When 2H-CSi [P6_3mc, hexagonal] is calculated with DD-RSH-CAM, the computed bandgap is 3.44 eV. Measurements on it find a band gap of 3.2 eV (2H). When Hg3GaF6 [R-3m] is calculated with DD-RSH-CAM with spin-orbit coupling, the computed bandgap is 3.75 eV. When rhombohedral Sb2Se2Te [R3m, rhombohedral] is calculated with HSE06, the computed bandgap is 0.65 eV. We ran HSE06 on trigonal Se9Sn4 [P-3m1, trigonal] and found that its computed bandgap is 0.00 eV. We ran HSE06 on tetragonal Ag2Cl6Zr [P4_2/mnm, tetragonal] and found that its computed bandgap is 3.22 eV. We ran GW (G₀W₀@r2SCAN) on cubic CdHgIn4Se8 [F-43m, cubic] (start: r²SCAN) and found that its computed bandgap is 0.68 eV. When tetragonal Bi2O4Sr [I4/mmm, tetragonal] is calculated with r2SCAN+rVV10, the computed bandgap is 0.72 eV. When triclinic Al2S5SiTe2Tl4 [P-1, triclinic] is calculated with HSE06, the computed bandgap is 1.50 eV. We ran HSE06 on monoclinic Al2BaGe2N6Sr [Pc, monoclinic] and found that its computed bandgap is 4.13 eV. When monoclinic Ba2O5Sc2 [Pc, monoclinic] is calculated with HSE06, the computed bandgap is 3.07 eV. When orthorhombic Al2Cr3O12 [Pbcn, orthorhombic] is calculated with HSE06, the computed bandgap is 3.58 eV. We ran GW (G₀W₀@r2SCAN) on rhombohedral CdF6Ni [R-3, rhombohedral] (start: r²SCAN) and found that its computed bandgap is 4.34 eV. When Sr5Ir4As4Br2F4 [P4/nmm] is calculated with r2SCAN+rVV10, the computed bandgap is 0.00 eV. We ran HSE06 on monoclinic BaI2OSr [C2/m, monoclinic] and found that its computed bandgap is 4.46 eV. We ran HSE06+D3 on triclinic NbS3 and found that its computed bandgap is 0.97 eV. In the lab, it shows a band gap of 1.0 eV (photoconduction edge). When orthorhombic GeSi4Th2Y [Fdd2, orthorhombic] is calculated with HSE06, the computed bandgap is 0.00 eV. We ran r2SCAN on orthorhombic Ga3Pt5 [Cmmm, orthorhombic] and found that its computed bandgap is 0.00 eV. When orthorhombic Cu2GeSe4Sr [Ama2, orthorhombic] is calculated with r2SCAN, the computed bandgap is 0.92 eV. We ran r2SCAN0 on monoclinic BeMg15O16 [Cm, monoclinic] and found that its computed bandgap is 7.82 eV. We ran r2SCAN on orthorhombic RuSb2Sr [Cmcm, orthorhombic] and found that its computed bandgap is 0.00 eV. When SiTeS [P21/c] (start: r²SCAN) is calculated with GW (G₀W₀@r2SCAN), the computed bandgap is 2.81 eV. We ran HSE06 on hexagonal K2MgSn [P6_3/mmc, hexagonal] and found that its computed bandgap is 0.14 eV. We ran GW (G₀W₀@r2SCAN) on monoclinic F4MoO [P2_1/c, monoclinic] and found that its computed bandgap is 7.47 eV. We ran HSE06 on trigonal CoGa5O9 [P-3, trigonal] and found that its computed bandgap is 4.37 eV. We ran HSE06 on monoclinic Ag2GeHgS3Se [Cm, monoclinic] and found that its computed bandgap is 1.06 eV. We ran r2SCAN on orthorhombic CsO6Ti3 [Immm, orthorhombic] and found that its computed bandgap is 0.00 eV. When rhombohedral BiSbSe2Te [R3m, rhombohedral] is calculated with HSE06, the computed bandgap is 0.73 eV. Experiment gives BiSbSe2Te (alloy, R-3m) a band gap of 0.26 eV (5 K, onset of infrared transmittance). We ran r2SCAN+rVV10 on cubic AsLi2Rh [F-43m, cubic] and found that its computed bandgap is 0.00 eV. We ran r2SCAN on tetragonal CdMgS2 [I-42d, tetragonal] and found that its computed bandgap is 2.71 eV. We ran r2SCANh on Hf2N2Po [Immm] and found that its computed bandgap is 0.93 eV. When orthorhombic AgBiRaTe3 [Cmcm, orthorhombic] is calculated with HSE06, the computed bandgap is 1.63 eV. We ran HSE06 on scheelite SrWO4 [I41/a] and found that its computed bandgap is 6.06 eV.